First-principles data

compound  space group  system  theory  calculated energy band gap [eV]  measured
trigonal ordered W0.5Mo0.5Te2  P3m1  -  rev-vdW-DF2  0.73  -
trigonal ordered W0.5Mo0.5Se2  P-3m1  -  HSE06@PBE  1.30  W0.5Mo0.5Se2 (monolayer, P63/mmc): optical gap = 1.57 eV (monolayer, 300 K, photoluminescence)
MoSiC2  P63mc  -1% biaxial strain in the (0001) plane  DFT-LDA  0.00  -
monoclinic GeSi2N4  P21/m  -  HSE06@PBE  5.40  -